Computed values

B2Al2PAs3 (Cm) / r2SCAN+D3(BJ) / cell volume per atom 17.5 Å3/atom
2H-AgAlO2 / GGA-PBEsol / cell volume per atom 11.0 Å3/atom [experiment: volume 11.09 Å³/atom (diffraction)]